Calculated properties

r2SCAN+rVV10 run on Pb2HgCl6 (Pnnm) finished: theoretical minimum direct band gap with spin-orbit coupling = 2.84 eV
r2SCAN run on Ra2Mg3H10 (C2/m) finished: theoretical minimum direct band gap with spin-orbit coupling = 4.00 eV
r2SCAN run on Ba3Hf2O7 (I4/mmm) finished: theoretical minimum direct band gap with spin-orbit coupling = 4.18 eV
r2SCAN+rVV10 run on NaIn(IO3)4 (P21/c) finished: theoretical minimum direct band gap with spin-orbit coupling = 3.69 eV
r2SCAN+rVV10 run on RbYMgTe3 (P21/m) finished: theoretical minimum direct band gap with spin-orbit coupling = 1.73 eV
r2SCAN run on Ag2WTe4O12 (C2/c) finished: theoretical minimum direct band gap with spin-orbit coupling = 2.75 eV
r2SCAN run on Ac2MgTiS6 (C2/m) finished: theoretical minimum direct band gap with spin-orbit coupling = 1.16 eV
r2SCAN+rVV10 run on RbLiTl2Cl8 (R32) finished: theoretical minimum direct band gap with spin-orbit coupling = 2.58 eV
r2SCAN+rVV10 run on Y2SnSe4 (Fd-3m) finished: theoretical minimum direct band gap with spin-orbit coupling = 1.36 eV
r2SCAN run on Ca4PbSn (P4/mmm) finished: theoretical minimum direct band gap with spin-orbit coupling = 0.66 eV
r2SCAN+rVV10 run on Ag2MgSnTe4 (I-4) finished: theoretical minimum direct band gap with spin-orbit coupling = 0.48 eV
r2SCAN+rVV10 run on Sr6Bi2SbN (P21/c) finished: theoretical minimum direct band gap with spin-orbit coupling = 0.64 eV
r2SCAN+rVV10 run on C14H22I2N2O4PtS2 (P-1) finished: theoretical minimum direct band gap with spin-orbit coupling = 2.54 eV
r2SCAN run on AcBN2 (P-1) finished: theoretical minimum direct band gap with spin-orbit coupling = 2.55 eV
r2SCAN run on Ra2LuSbO6 (Fm-3m) finished: theoretical minimum direct band gap with spin-orbit coupling = 4.01 eV
r2SCAN run on YTaON2 (P-1) finished: theoretical minimum direct band gap with spin-orbit coupling = 2.03 eV; vs observed: YTaON2 (alloy, Pnma): band gap 2.1 eV (diffuse reflectance)